According to N12-SX, HfPb4Ba2O8 in I4/mmm (at a pressure of 6 GPa) has a computed lowest direct bandgap of 1.826 eV.

At the TM level, AlCuTe2 in I-42d (biaxially strained by -3% in the (001) plane) shows a computed lowest direct bandgap of 1.532 eV. In the lab, unstrained AlCuTe2 (I-42d) shows a band gap of 2.18 eV (single crystal, 80 K, absorption edge from transmission and reflection).

According to TASK, Cd2MgCl6 in C2/m (lattice fixed to that of MgZn2Cl6) has a computed lowest direct bandgap of 5.958 eV.

At the HISS level, C5H5BrClN in Pca21 (at 2 GPa) shows a computed lowest direct bandgap of 4.482 eV.